Simulation summary

Within PBE, GaAlNAs [No. 156] is found to have an average volume per atom of 17 Å³ per atom.
When unstrained Ag2CO3 (monoclinic, P21/m) is measured, the band gap is 2.5 eV. Ag2CO3 [P21/m] (+1.2% shear strain between [100] and [010]) was studied in HSE06@PBE, where its theoretical band gap equals 1.8 eV.
Within PBEsol, MnZnS$_{2}$ [No. 8] ((010)-plane biaxial strain: +2%) is found to have an average volume per atom of 20 Å³ per atom.
Within rev-vdW-DF2, AuAlN$_{2}$ [No. 160] is found to have an electronic DOS in a window of about ±0.2 eV centered on the Fermi energy of 0.613 states/eV per atom and a mean carrier speed at the Fermi energy of 2.776 10⁵ m/s.
ordered Mg$_{0.5}$Zn$_{0.5}$Se [No. 166] (+1% uniaxial deformation along [0001]) was studied in PBE, where its average volume per atom equals 20 Å³ per atom.
PbHgSe2 [P-6m2] was studied in rev-vdW-DF2, where its average volume per atom equals 36 Å³ per atom.
Experimentally, unstrained CuCl (F-43m) has a volume of 19.90 Å³/atom (diffraction). zinc-blende CuCl [F-43m] (+1.5% biaxial strain in the (110) plane) was studied in MS2, where its average volume per atom equals 20 Å³ per atom.
ordered Sn$_{0.75}$Si$_{0.25}$Se$_{2}$ [No. 164] was studied in PBE+D3(BJ) (remark: doubtful: the gap is so narrow that the bands may be inverted), where its direction-averaged hole mass m$_{h}$ (harmonic mean) equals 0.646 m₀.
Experiment gives PbTiO3 (P4mm) a Young's modulus of 81 GPa (298 K). Experiment gives PbTiO3 (phase not stated) a Poisson's ratio of 0.2 (approximate, ceramic with PbTiO3 main phase). cubic lead titanium oxide (Pm-3m starting model) was studied in PBEsol, where its shear modulus (VRH average) equals 98.75 GPa, its modulus of elasticity (Hill average) equals 252.5 GPa, its total-energy difference E − E_P4mm equals 15.93 meV atom⁻¹, its ν$_{VRH}$ equals 0.278, its isotropic aggregate V$_{P}$ equals 6.208 km/s and its transverse sound velocity v$_{t}$ of the polycrystalline aggregate equals 3.440 km/s.
GeSiCSn [No. 156] was studied in rev-vdW-DF2, where its formation energy equals 0.5 eV per atom.
Within PBE, MgCdSTe [No. 156] ((0001)-plane biaxial strain: +2%) (remark: without LO-TO splitting) is found to have a highest optical phonon frequency at Γ of 329 1/cm.
Al$_{3}$B$_{4}$N$_{6}$P [No. 44] ((100)-plane biaxial strain: +3%) was studied in PBE, where its average volume per atom equals 9 Å³ per atom.